Within rVV10, PbSi3C2Ge2 (P3m1) is found to have a density of 5.568 g/cm³, a mean distance to the nearest neighbour of 2.182 Å, a lattice constant a of 3.225 Å, a lattice constant c of 15.26 Å and a mean distance from the Pb site to its first shell of neighbours of 2.508 Å. In experiments on Mn2SiO4 (Pnma), the bulk modulus is 128 GPa (298 K, isothermal). Within rigid-ion Morse (force field), Mn2SiO4 (Fd-3m) (remark: not the ground state) is found to have a bulk modulus of 151 GPa. LuVS4 (I4_1/amd) was studied in PET-OMat-S+D3(BJ) (machine-learned potential), where its volume equals 23 Å³ per atom. Within PBEsol, MgCd5S3Se3 (Pm) is found to have a hole mass (harmonic mean over directions) of 0.267 m_e. Cd4PTe2Br (Pmm2) (+0.8% uniaxial strain along [100]) was studied in PBE, where its energy relative to the unstrained cell equals 0.279 meV/atom and its uniaxial stress, positive in tension equals 0.341 GPa. Within PBE, cubic LaCoO3 (Pm-3m) (at 6 GPa) is found to have a density of states within about 0.2 eV of the Fermi level of 0.741 states/eV per atom, a spin polarisation near the Fermi level of -76.33 % and a largest spin moment on one atom of 1.136 μB. Within RPBE, TiIr2Al (P4/mmm) (remark: without LO-TO splitting) is found to have a highest zone-center phonon of 309 cm⁻¹. Within PBEsol, ZnSnPbCl6 (P312) is found to have a volume of 26 Å³ per atom. TiW2NbO8 (Pmmm) (+3% uniaxial strain along [010]) was studied in r2SCAN, where its computed band gap equals 0.0 eV. In experiments on CeRu2Si2 (I4/mmm), the volume is 17.15 Å³/atom (diffraction). Within MACE-MPA-0 (machine-learned potential), CeRu2Si2 (I4/mmm) is found to have a volume of 17 Å³ per atom. In4Se3S (P3m1) was studied in PBE+D3(BJ), where its hole mass (harmonic mean over directions) equals 0.137 m_e, its shear modulus (Hill average) equals 15.85 GPa, its Young's modulus (Hill average) equals 40.23 GPa, its elastic constant C11 equals 67.16 GPa and its elastic constant C12 equals 23.46 GPa. Within PBE, Mn7FeNi8 (Fmmm) (+1% uniaxial strain along [100], other dimensions held) is found to have a density of states within about 0.4 eV of the Fermi level of 0.814 states/eV per atom, a spin polarisation near the Fermi level of -50.41 %, a largest spin moment on one atom of 3.480 μB, an energy relative to the unstrained cell of 0.718 meV/atom and a uniaxial stress, positive in tension of 1.807 GPa. NiCu5 (C2/m) (+2% biaxial strain in the (001) plane) was studied in PBEsol, where its density of states within about 0.2 eV of the Fermi level equals 0.421 states/eV per atom and its energy relative to the unstrained cell equals 7.152 meV/atom. Within PBE, Ga3Al (I4/mmm) (at 8 GPa) is found to have a lattice constant a of 4.061 Å, a lattice constant c of 7.949 Å, a density of 5.984 g/cm³ and a mean distance to the nearest neighbour of 2.841 Å. Experiment gives Ru (P63/mmc) a volume of 13.57 Å³/atom (diffraction). hcp Ru (P63/mmc) was studied in PBEsol, where its volume equals 13 Å³ per atom. Mg3SSeTe (P3m1) was studied in PET-OMat-S+D3(BJ) (machine-learned potential), where its elastic constant C44 equals 11.25 GPa, its Poisson's ratio (Hill average) equals 0.373, its longitudinal speed of sound in a polycrystal equals 4.427 km/s, its transverse speed of sound in a polycrystal equals 1.995 km/s and its elastic Debye temperature equals 224.0 K.